Calculated properties

In experiments on TiAl3 (I4/mmm), a = 3.84, c = 8.596 Å (tI8) and the density is 3.4 g/cm³. DFT-PBEsol predicts that D022 titanium trialuminide [I4/mmm, tetragonal] has an a-axis length of 3.816 Å, a c of 8.557 Å, a ρ of 3.434 g/cc and an average nearest-neighbour interatomic distance of 2.698 Å.
DFT-PBE gives MnZnTiO4 [Imma, orthorhombic] (-1.5% uniaxial strain along [001]) an a-axis length of 6.025 Å, a unit cell dimension b of 6.059 Å, a c of 8.687 Å, a ρ of 4.864 g/cc, an average nearest-neighbour interatomic distance of 2.009 Å and a shortest O nearest-neighbour distance of 1.980 Å.
PBE+D3(BJ) gives MoReS4 [Cm] (+2.4% uniaxial strain along [010]) an a-axis length of 12.03 Å, a unit cell dimension b of 3.194 Å, a c of 5.429 Å, a ρ of 6.602 g/cc, an average nearest-neighbour interatomic distance of 2.386 Å and a shortest S nearest-neighbour distance of 2.365 Å.
DFT-PBEsol predicts that Cd2SSe [R3m, rhombohedral] has an a-axis length of 4.201 Å, a c of 20.62 Å, a ρ of 5.310 g/cc, an average nearest-neighbour interatomic distance of 2.546 Å, a shortest S nearest-neighbour distance of 2.517 Å and a distance from S to its farthest first-shell neighbor of 2.545 Å.
DFT-PBE predicts that a sheet of Ga3Te2Se has an a-axis length of 4.040 Å, a unit cell dimension b of 23.47 Å, an average nearest-neighbour interatomic distance of 2.544 Å, a thickness d from the bottommost to the topmost atom of 5.324 Å, a shortest Se nearest-neighbour distance of 2.485 Å and a distance from Se to its farthest first-shell neighbor of 2.557 Å.
DFT-PBE predicts that MgZn5O6 [R3] (+1% biaxial strain in the (0001) plane) has an a-axis length of 5.751 Å, a c of 15.70 Å, a ρ of 4.954 g/cc, an average nearest-neighbour interatomic distance of 2.004 Å, a shortest O nearest-neighbour distance of 1.994 Å and a distance from O to its farthest first-shell neighbor of 2.028 Å.
DFT-PBEsol gives LiRhPdBi [F-43m, cubic] an a-axis length of 6.366 Å, a ρ of 10.95 g/cc and an average nearest-neighbour interatomic distance of 2.756 Å.
DFT-PBEsol predicts that Ag2CoAl [P3m1, trigonal] (at 2.5 GPa) has an a-axis length of 2.786 Å, a c of 8.526 Å, a ρ of 8.738 g/cc and an average nearest-neighbour interatomic distance of 2.552 Å.
DFT-PBE predicts that Cd6SSe2Te3 [Cm, monoclinic] (-2.25% biaxial strain in the (001) plane) has an a-axis length of 16.30 Å, a unit cell dimension b of 4.407 Å, a c of 10.97 Å, a ρ of 5.447 g/cc, an average nearest-neighbour interatomic distance of 2.685 Å and a shortest S nearest-neighbour distance of 2.581 Å.
DFT-PBEsol gives Al8P3As5 [R3m] (+1% biaxial strain in the (0001) plane) an a-axis length of 4.000 Å, a c of 77.20 Å, a ρ of 3.182 g/cc, an average nearest-neighbour interatomic distance of 2.419 Å, a shortest As nearest-neighbour distance of 2.454 Å and a distance from As to its farthest first-shell neighbor of 2.460 Å.
Experiment gives unstrained Mg3P2 (Pn-3m) a = 5.92 Å (diffraction). Experiment gives unstrained Mg3P2 (anti-Mn2O3 type, Ia-3) a density of 2.06 g/cm³ (298 K). DFT-PBE gives trimagnesium diphosphide [Pn-3m, cubic] (+0.75% biaxial strain in the (111) plane) an a-axis length of 6.042 Å, a ρ of 2.031 g/cc, an average nearest-neighbour interatomic distance of 2.607 Å, a shortest P nearest-neighbour distance of 2.605 Å, a distance from P to its farthest first-shell neighbor of 2.625 Å and an ε⊥ (normal to the (111) plane) of -0.424 %.
DFT-PBEsol gives MnZnTe2 [Cm, monoclinic] an a-axis length of 7.357 Å, a unit cell dimension b of 4.323 Å, a c of 7.544 Å, a ρ of 5.494 g/cc, an average nearest-neighbour interatomic distance of 2.625 Å and a conventional unit cell angle β of 108.9 deg.
DFT-PBEsol predicts that Sr2HfMnO6 [P4/mmm] (-2.4% biaxial strain in the (001) plane) (remark: not the ground state) has an a-axis length of 3.893 Å, a c of 7.888 Å, a ρ of 7.011 g/cc, an average nearest-neighbour interatomic distance of 2.065 Å, a shortest Hf nearest-neighbour distance of 1.946 Å and a distance from Hf to its farthest first-shell neighbor of 2.088 Å.
DFT (LDA) predicts that Si2CO6 [C2, monoclinic] (at 8 GPa) has an a-axis length of 7.265 Å, a unit cell dimension b of 4.636 Å, a c of 4.952 Å, a ρ of 3.270 g/cc, an average nearest-neighbour interatomic distance of 1.470 Å and a shortest C nearest-neighbour distance of 1.369 Å.
In the lab, K2SnBr6 (Fm-3m) shows a = 10.5 Å (J1_1 (K2PtCl6 type), diffraction). In the lab, K2SnBr6 (phase not stated) shows a density of 3.783 g/cm³. DFT-PBE gives cubic K2SnBr6 [Fm-3m] an a-axis length of 10.85 Å, a ρ of 3.513 g/cc, an average nearest-neighbour interatomic distance of 2.910 Å and a shortest interatomic distance involving Sn of 2.645 Å.
Experimentally, SrTiO3 (cubic perovskite, Pm-3m) has a density of 5.116 g/cm³ (X-ray density). DFT-PBE predicts that strontium titanium trioxide [R3m, rhombohedral] has an a-axis length of 5.576 Å, a c of 6.857 Å, a ρ of 4.951 g/cc and an average nearest-neighbour interatomic distance of 2.050 Å.
DFT-r2SCAN predicts that MgCd2ZnO4 [P3m1, trigonal] has an a-axis length of 3.404 Å, a c of 11.14 Å, a ρ of 5.622 g/cc and an average nearest-neighbour interatomic distance of 2.038 Å.
Experiment gives MgCdC2O6 (R-3) a = 4.779, c = 15.688 Å (295 K, powder XRD). DFT-PBE gives dolomite-type MgCdC2O6 [R-3, rhombohedral] an a-axis length of 4.846 Å, a c of 15.85 Å, a ρ of 3.967 g/cc and an average nearest-neighbour interatomic distance of 1.485 Å.
DFT-PBEsol gives In4AlBN6 [P3m1, trigonal] an a-axis length of 3.360 Å, a c of 16.09 Å, a ρ of 6.131 g/cc, an average nearest-neighbour interatomic distance of 1.948 Å, a shortest In nearest-neighbour distance of 2.109 Å and a distance from In to its farthest first-shell neighbor of 2.169 Å.
PBE+D3(BJ) predicts that WMoS4 [P-6m2, hexagonal] (-1% uniaxial strain along [11-20]) has an a-axis length of 3.148 Å, a c of 12.12 Å, a ρ of 6.556 g/cc, an average nearest-neighbour interatomic distance of 2.398 Å, a shortest W nearest-neighbour distance of 2.402 Å and a distance from W to its farthest first-shell neighbor of 2.410 Å.
DFT-PBEsol predicts that B2NP [R3m, rhombohedral] (-0.8% biaxial strain in the (11-20) plane) has an a-axis length of 2.878 Å, a c of 14.30 Å, a ρ of 3.216 g/cc, an average nearest-neighbour interatomic distance of 1.671 Å, a shortest P nearest-neighbour distance of 1.837 Å and a distance from P to its farthest first-shell neighbor of 1.943 Å.
DFT-PBEsol gives Ge15Si [Pm, monoclinic] (-1.5% uniaxial strain along [010]) an a-axis length of 6.951 Å, a unit cell dimension b of 3.950 Å, a c of 13.14 Å, a ρ of 5.143 g/cc, an average nearest-neighbour interatomic distance of 2.438 Å and a shortest Si nearest-neighbour distance of 2.415 Å.
DFT-PBE predicts that Sc3In2AlN6 [C2/m, monoclinic] (+3% biaxial strain in the (001) plane) has an a-axis length of 14.25 Å, a unit cell dimension b of 3.313 Å, a c of 6.281 Å, a ρ of 5.452 g/cc, an average nearest-neighbour interatomic distance of 2.219 Å and a shortest In nearest-neighbour distance of 2.305 Å.
r²SCAN+rVV10 gives MgSnSeTe [P-6m2, hexagonal] (at 1.5 GPa) an a-axis length of 4.421 Å, a c of 15.96 Å, a ρ of 4.298 g/cc, an average nearest-neighbour interatomic distance of 2.685 Å, a shortest Mg nearest-neighbour distance of 2.625 Å and a distance from Mg to its farthest first-shell neighbor of 2.681 Å.
DFT-PBE predicts that In4Al4As7Sb [Pm, monoclinic] (-1% biaxial strain in the (001) plane) has an a-axis length of 8.419 Å, a unit cell dimension b of 4.214 Å, a c of 12.12 Å, a ρ of 4.684 g/cc, an average nearest-neighbour interatomic distance of 2.539 Å and a shortest In nearest-neighbour distance of 2.637 Å.
PBE+D3(BJ) gives W3MoSe4Te4 [Pmm2] an a-axis length of 3.394 Å, a unit cell dimension b of 13.40 Å, a c of 5.864 Å, a ρ of 9.178 g/cc, an average nearest-neighbour interatomic distance of 2.596 Å and a shortest Mo nearest-neighbour distance of 2.547 Å.
r²SCAN+D3(BJ) predicts that Mo2SeTe3 [Pm, monoclinic] has an a-axis length of 6.234 Å, a unit cell dimension b of 3.433 Å, a c of 13.79 Å, a ρ of 7.371 g/cc, an average nearest-neighbour interatomic distance of 2.663 Å and a conventional unit cell angle β of 93.72 deg.
DFT-PBEsol gives Ga3NAsSb [P3m1, trigonal] an a-axis length of 3.842 Å, a c of 19.21 Å, a ρ of 5.679 g/cc and an average nearest-neighbour interatomic distance of 2.252 Å.
When SrRuO3 (orthorhombic perovskite, Pnma) at ambient pressure is measured, the density is 6518 kg/m³. DFT-PBEsol gives cubic perovskite monostrontium ruthenate (at 10 GPa) an a-axis length of 3.850 Å, a ρ of 6.888 g/cc, an average nearest-neighbour interatomic distance of 2.084 Å, a shortest O nearest-neighbour distance of 1.925 Å, a distance from O to its farthest first-shell neighbor of 1.925 Å and a volume change of -4.584 %.
DFT-PBE predicts that ScInGaN3 [P3m1, trigonal] has an a-axis length of 3.428 Å, a c of 8.355 Å, a ρ of 5.302 g/cc, an average nearest-neighbour interatomic distance of 2.048 Å, a shortest In nearest-neighbour distance of 2.137 Å and a distance from In to its farthest first-shell neighbor of 2.192 Å.
PBE+U gives Mn2AlO5 [Cmcm, orthorhombic] an a-axis length of 3.835 Å, a unit cell dimension b of 9.646 Å and a c of 9.428 Å.
DFT-r2SCAN predicts that an atomically thin sheet of zirconium(IV) molybdate has an a-axis length of 5.906 Å, an average nearest-neighbour interatomic distance of 1.783 Å, a thickness d from the bottommost to the topmost atom of 6.936 Å, a shortest Mo nearest-neighbour distance of 1.684 Å and a distance from Mo to its farthest first-shell neighbor of 1.800 Å.